First-principles data

At the DFT (PBE) level, In3GaN4 (space group Pm) (-1.5% biaxial strain in the (001) plane) shows a lattice constant a of 5.573 Å, a lattice constant b of 3.431 Å, a lattice constant c of 6.139 Å, a density of 6.651 g/cm³, a mean distance to the nearest neighbour of 2.064 Å and a shortest distance from N to its first shell of neighbours of 1.955 Å. According to DFT (PBEsol), monoclinic CoNiGe2 (space group #4) has a volume of 12.2 Å³ per atom. According to DFT (PBE), HfCrTiN3 (space group Imm2) has a net moment of 0.35 μB per atom. At the r2SCAN meta-GGA level, trigonal Ga3Al3As5Sb (space group #156) shows a calculated band gap of 0.31 eV. According to r2SCAN meta-GGA, monoclinic Ag2CuIn3Sn2 (space group #6) (remark: doubtful) has a lattice constant c of 8.062 Å. According to DFT-LDA, ScGaN2 (space group R-3m) has a volume of 10.1 Å³ per atom. According to DFT (PBE), tetragonal ordered SrHf0.5Zr0.5O3 (space group #123) (remark: doubtful) has a hole mass (harmonic mean over directions) of 1.285 m_e. In experiments on Ti (Im-3m), the volume is 17.68 Å³/atom (298 K, diffraction). At the r2SCAN+D3(BJ) level, cubic Ti (space group #229) shows a volume of 16.8 Å³ per atom. At the PBE+D3(BJ) level, tetragonal H4AlNF4 (space group #140) shows an energy of formation of -2.00 eV per atom. When unstrained PbF2 (CaF2 type, Fm-3m) is measured, the band gap is 5.0 eV (approximate). According to DFT (PBEsol), orthorhombic PbF2 (space group #19) (+6.75% shear strain between [100] and [010]) has a calculated smallest direct gap of 4.087 eV. At the GFN1-xTB (tight binding) level, monoclinic ordered W0.75Mo0.25S0.75Se1.25 (space group #8) (-0.8% biaxial strain in the (100) plane) shows a volume of 18.0 Å³ per atom. According to PET-OMAD-S (machine-learned potential), monoclinic ordered ZrAs1.25P0.75 (space group #6) has a volume of 17.8 Å³ per atom.